At the DFT (PBEsol) level, SnSi5 (P3m1) shows a formation energy of 0.10 eV per atom.
According to vdW-DF-cx, NiFe (P2/m) has a magnetic moment of 1.62 μB per atom. In experiments on Fe0.5Ni0.5 (alloy, Fm-3m), the saturation moment per atom is 1.69 μB (experimental value quoted from Swartzendruber et al.).
At the DFT (PBEsol) level, SrCuFeO3 (P2/m) shows a formation energy of -1.59 eV per atom.
At the DFT (PBE) level, HfTiZr$_{2}$O$_{8}$ (I$\bar{4}$2m) (-1.5% uniaxial strain along [001]) shows an electron band mass of 2.88 m0.
According to DFT (PBE), BaTiSb$_{2}$ (I4/mmm) has a theoretical density of 5.689 g cm⁻³, a mean NN distance of 3.078 Å, an a-axis lattice constant of 4.453 Å, a c of 25.24 Å and an avg. NN distance at the Ti site (4 neighbors) of 2.795 Å.
At the DFT (PBE) level, ScInN$_{2}$ (P3m1) shows a lowest zone-center optical phonon frequency (negative if imaginary) of 119.2 cm^-1.
According to PBE+U, Eu2SnP2 (Ibam) has an average volume per atom of 28.8 Å^3/atom.
According to DFT-LDA, a two-dimensional (2D) nanosheet of SnGeBi$_{4}$Se$_{8}$ (+2.4% biaxial strain in its plane) has a calculated band-gap energy of 0.00 eV.
At the DFT (PBE) level, FePt$_{2}$In (P4/mmm) shows a largest on-site spin moment of 2.970 μ_B.
According to DFT (PBE), CoAgAl (I4mm) (-1.6% uniaxial strain along [001]) has a calculated band-gap energy of 0.00 eV.
At the DFT-LDA level, cubic Ca$_{3}$AsI$_{3}$ (Pm$\bar{3}$m) (remark: without LO-TO splitting) shows a highest Γ-point phonon frequency of 199 cm^-1.
According to HSE06@PBE, Mg$_{2}$ZnO$_{3}$ (I4/mmm) (+3% shear strain between [001] and [110]) has a calculated band-gap energy of 4.31 eV.
At the RPBE level, La$_{2}$CdPb (Amm2) shows an average Fermi velocity of 1.775 10⁵ m/s.
At the CHGNet 0.3.0 (machine-learned potential) level, WTiO4 (Cmmm) (+3% biaxial strain in the (010) plane) (remark: doubtful: it relaxed to a cell whose proportions differ from the given one's by over 8%) shows an average volume per atom of 12.0 Å^3/atom.
At the DFT (PBE) level, Ru5Si3 (P63/mcm) shows a theoretical density of 9.107 g cm⁻³, a mean NN distance of 2.417 Å, an a-axis lattice constant of 6.885 Å, a c of 5.238 Å and an avg. 1NN shell distance (Ru site) of 2.778 Å.
At the PET-OMat-S (machine-learned potential) level, LaYB$_{8}$C$_{4}$ (I4/mmm) shows a shear modulus (VRH average) of 79.46 GPa, an aggregate Young's modulus Y (VRH) of 212.6 GPa, a stiffness matrix element C11 of 288.3 GPa, a stiffness matrix element C12 of 236.1 GPa, a stiffness matrix element C13 of 85.76 GPa and a stiffness matrix element C33 of 589.4 GPa.
According to DFT-LDA, ScGaSi$_{2}$O$_{7}$ (C2) has a calculated minimum vertical band gap of 4.092 eV.
According to r2SCAN meta-GGA, Ti12Zn2TlSn (P-6m2) has a calculated band-gap energy of 0.00 eV.
At the optB88-vdW level, SnZnO$_{2}$ (P4mm) (remark: doubtful) shows a hole effective mass (harmonic mean over directions) of 1.157 m0.
According to MACE-MPA-0 (machine-learned potential), CaLaSn$_{2}$O$_{6}$ (R32) has an average volume per atom of 13.9 Å^3/atom.
At the DFT (PBEsol) level, bismuth antimonide (BiSb) (R3m) shows an average volume per atom of 32.2 Å^3/atom.
At the DFT (PBE) level, HfNbCN (R3m) (remark: doubtful: it includes the strain energy of another functional's geometry) shows a formation energy of -1.13 eV per atom.
At the DFT-LDA level, InGa2AlP4 (R3m) (remark: doubtful: it includes the strain energy of another functional's geometry) shows a formation energy of -0.38 eV per atom.
According to DFT-LDA, W$_{3}$AlC$_{2}$ (P6$_{3}$/mmc) (on the lattice of Ta3AlC2) has a density of states within about 0.4 eV of the Fermi energy of 0.688 states/eV per atom.